According to vdW-DF-cx, a sheet of 2H-S₂Ta (1-layer) has a ΔHf of -1.21 eV per atom. According to DFT (PBEsol), CMoTi (P3m1, trigonal) has a ΔHf of -0.52 eV per atom. At the LAK level, CdZn3O4 (R3m) (remark: doubtful: it includes the strain energy of another functional's geometry) shows a ΔHf of -1.64 eV per atom. According to r2SCAN meta-GGA, Al₃PSb₂ (Cm, monoclinic) has a ΔHf of -0.37 eV per atom. According to PET-OMat-S (machine-learned potential), a sheet of GeSb2Se4 (R3m) (1 layer) (remark: doubtful: it includes the strain energy of another functional's geometry) has a ΔHf of -0.23 eV per atom. When B6La (Pm-3m) is measured, the formation enthalpy is -400.4 kJ/mol, or -0.5928 eV/atom (298 K, solution calorimetry in Pt). According to PET-OMat-S (machine-learned potential), B₆La (Pm-3m, cubic) has a ΔHf of -0.55 eV per atom. According to r2SCAN+D3(BJ), a sheet of AlSe (C2/m, monoclinic) (1-layer) has a ΔHf of -0.69 eV per atom. At the TPSS level, CsRbSnI6 (F-43m) (remark: doubtful: it includes the strain energy of another functional's geometry) shows a ΔHf of -1.01 eV per atom. According to PET-OMAD-S (machine-learned potential), a sheet of GeSeSnTe (Pm, monoclinic) (1-layer) (remark: doubtful: it includes the strain energy of another functional's geometry) has a ΔHf of -0.17 eV per atom. At the rev-vdW-DF2 level, a sheet of Mo₅Se₇Te₃ (Cm, monoclinic) (1-layer) (remark: doubtful: it includes the strain energy of another functional's geometry) shows a ΔHf of -0.40 eV per atom. According to MACE-MPA-0 (machine-learned potential), AlO₄Ta (I4₁md, tetragonal) has a ΔHf of -3.07 eV per atom. At the MACE-MPA-0 (machine-learned potential) level, BaCaN₂Zn (Cmcm, orthorhombic) shows a ΔHf of -0.52 eV per atom. In experiments on Cr3Ga (Pm-3n), the formation enthalpy is -0.1223 eV/atom (powder, 298 K, direct synthesis calorimetry). At the vdW-DF level, Cr₃Ga (Pm-3n, cubic) (remark: doubtful: it includes the strain energy of another functional's geometry) shows a ΔHf of 0.14 eV per atom. When Te2Zr (P-3m1) is measured, the formation enthalpy is -294.1 kJ/mol (powder, 298.15 K, fluorine combustion calorimetry). At the PBE+D3(BJ) level, Te₂Zr (P-3m1, trigonal) shows a ΔHf of -0.89 eV per atom. According to DFT (PBEsol), Cd₃HgSSe₂Te (Cm, monoclinic) has a ΔHf of -0.43 eV per atom. According to revPBE+D3(BJ), AlAuTe₂ (R3m, rhombohedral) (remark: doubtful: it includes the strain energy of another functional's geometry) has a ΔHf of -0.03 eV per atom. According to WC, Ag₂Au₃Pt (P4mm, tetragonal) (remark: doubtful: it includes the strain energy of another functional's geometry) has a ΔHf of 0.01 eV per atom. According to PBE+D3(BJ), Ga₂SeTe (R3m, rhombohedral) has a ΔHf of -0.41 eV per atom. At the TPSS level, CGeSi₄ (C222₁, orthorhombic) (remark: doubtful: it includes the strain energy of another functional's geometry) shows a ΔHf of 0.09 eV per atom. According to DFT (PBE), NbO₄Y (P2/c, monoclinic) has a ΔHf of -3.24 eV per atom. At the DFT (PBEsol) level, B₄Co₄FeMn₃ (Amm2, orthorhombic) shows a ΔHf of -0.37 eV per atom. According to DFT (PBE), Ge₃SiSn₄ (Cm, monoclinic) has a ΔHf of 0.07 eV per atom. At the MACE-MPA-0 (machine-learned potential) level, GeHfO₈SiSn (I-4, tetragonal) shows a ΔHf of -2.47 eV per atom. At the PBE+D3(BJ) level, Bi₄InLiSb₄Te₁₄ (P2/m, monoclinic) shows a ΔHf of -0.24 eV per atom. According to r2SCAN meta-GGA, AsIn₄P₃ (P-43m, cubic) (remark: doubtful: it includes the strain energy of another functional's geometry) has a ΔHf of -0.37 eV per atom. According to r2SCAN meta-GGA, C₃GeSi₃Sn (P3m1, trigonal) (remark: doubtful: it includes the strain energy of another functional's geometry) has a ΔHf of 0.36 eV per atom. At the SCAN level, Si7Ge2C2Sn3 (Cm) (remark: doubtful: it includes the strain energy of another functional's geometry) shows a ΔHf of 0.35 eV per atom. According to rev-vdW-DF2, matlockite-type BrFPb has a ΔHf of -1.85 eV per atom. At the r2SCAN meta-GGA level, GaHSiSr (P3m1, trigonal) shows a ΔHf of -0.51 eV per atom. According to MACE-MPA-0 (machine-learned potential), AgCoCuPd (P3m1, trigonal) has a ΔHf of 0.25 eV per atom. According to SevenNet-l3i5 (machine-learned potential), 3R-AgAlO₂ has a ΔHf of -1.96 eV per atom. According to PBE+D3(BJ), GaIn₄P₅ (R3m, rhombohedral) (remark: doubtful: it includes the strain energy of another functional's geometry) has a ΔHf of -0.25 eV per atom.